First-principles data

compound  symmetry  system  experiment  theory  remark  result
HgZnAl6  P4/mmm  +2.4% biaxial strain in the (110) plane  -  DFT-PBEsol  -  V/N 17.1 A^3/atom
ordered Ca0.5Sr0.5TiO3  P4/mmm  at 3 GPa  -  DFT-PBE  doubtful  mh* (harmonic average over directions) 1.160 m_0
Al1 Cl2 Cr1 O2  Pmm2  -  -  SCAN  doubtful  mh* (harmonic average over directions) 1.230 m_0
A15 trivanadium silicide  Pm-3n  (001) in-plane biaxial strain of +1.5%  -  SevenNet-0 (machine-learned potential)  -  strain energy 4.565 meV atom⁻¹; avg. in-plane stress (+ = tension) 3.731 GPa
cesium hexafluorosilicate (Cs2SiF6)  Fm-3m  +2% strain applied along the [111] axis  -  DFT (LDA)  -  strain energy 0.624 meV atom⁻¹; uniaxial stress (tension positive) 0.510 GPa
Al1 As1 Co2 Y2  P4mm  -  -  PET-OMat-S (machine-learned potential)  -  K0 68 GPa
wurtzite gallium bismuthide  -  -  -  revPBE  -  K0 34 GPa
Al1 As2 B3 N6  P3m1  -  -  DFT (LDA)  -  ΔHf -0.42 eV atom⁻¹
NbN  Fm-3m  -  C44 = 117 GPa (295 K, neutron scattering)  DFT-PBE  -  single-crystal elastic constant C44 73.68 GPa
C2 Ge2 Si3 Zr1  P3m1  -  -  rSCAN  doubtful: it includes the strain energy of another functional's geometry  ΔHf 0.14 eV atom⁻¹
ordered InTe0.25Se0.5S0.25  Cm  -  -  revPBE  -  mh* (harmonic average over directions) 0.625 m_0
Cr1 Mo1 Te4  P-6m2  under +2.25% shear between [11-20] and [1-100]  -  rev-vdW-DF2  -  average nearest-neighbour interatomic distance 2.704 Å; distance from chromium to the closest atom in its first coordination shell 2.675 Å; longest Cr bond length in the first coordination shell 2.686 Å
Al1 In1 O3  R3c  (11-20) in-plane biaxial strain of +3%  -  PET-MAD-S 1.6+D3(BJ) (machine-learned potential)  -  V/N 10.5 A^3/atom
As2SeS2  -  sheet, -1% biaxial strain in its plane  -  PET-OMat-S (machine-learned potential)  -  strain energy 0.619 meV atom⁻¹; avg. in-plane σ2D (tension > 0) -0.187 N/m
Al1 La2 O6 Y1  Fm-3m  -  -  DFT-PBEsol  doubtful  mh* (harmonic average over directions) 1.091 m_0
Y2AsPO8  I-42d  -  -  PBEsol+U  -  calculated band-gap energy 4.44 eV
Nb5Al2C3  R-3m  -  -  DFT-PBE  -  mass per unit volume 6.592 g cm⁻³; average nearest-neighbour interatomic distance 2.327 Å; a 3.120 Å; c 49.72 Å; average distance from the Nb site to its first coordination shell 2.200 Å
As2 B3 In1 N2  P3m1  -  -  r2SCAN+rVV10  -  average DOS within approximately ±0.2 eV of the Fermi level 0.109 states/eV per atom
Bi1 Pd4 Si1 Y4  P4/m  -  -  WC  -  average DOS within approximately ±0.2 eV of the Fermi level 0.596 states/eV per atom
CaZrNi4Ge4  C2/m  -  -  DFT-PBE  -  average DOS within approximately ±0.2 eV of the Fermi level 0.702 states/eV per atom
h-BN  P63/mmc  -1% uniaxial strain along [11-20]  -  DFT-r2SCAN  -  average electron effective mass 0.55 m_0
C2 Ta1 Zr1  P4/mmm  -  -  rSCAN  -  V/N 11.9 A^3/atom
NbWMo2S8  Pmm2  -  -  r2SCAN+rVV10  doubtful: it includes the strain energy of another functional's geometry  ΔHf -1.08 eV atom⁻¹
Ge3 S1 Se1 Te1  P3m1  -  -  DFT-HSE06  doubtful: the step to a band edge, which was taken from another method's bands, may not hold here  calculated direct band gap 0.687 eV